Calculated properties

| crystal | space group | system | lab value | theory | V/N [A^3/atom] |
|---|---|---|---|---|---|
| Cs2AgAuS2 (cesium silver gold sulfide) | P-6m2, no. 187 | P-6m2 ordering, 0% unlike pairs | - | DFT (PBEsol) | 28 |
| K2Ti4O9 (potassium titanium oxide) | C2/m, no. 12 | pressure: 4 GPa | - | SevenNet-l3i5 (machine-learned potential) | 13 |
| Cd3Hg5O8 | P1 | at 8 GPa | - | PET-OMat-S+D3(BJ) (machine-learned potential) | 14 |
| α-CF4 | C2/c, no. 15 | pressure: 8 GPa | CF4 (C2/c) at ambient pressure: volume 13.32 Å³/atom (diffraction) | HSE06+D3 | 10 |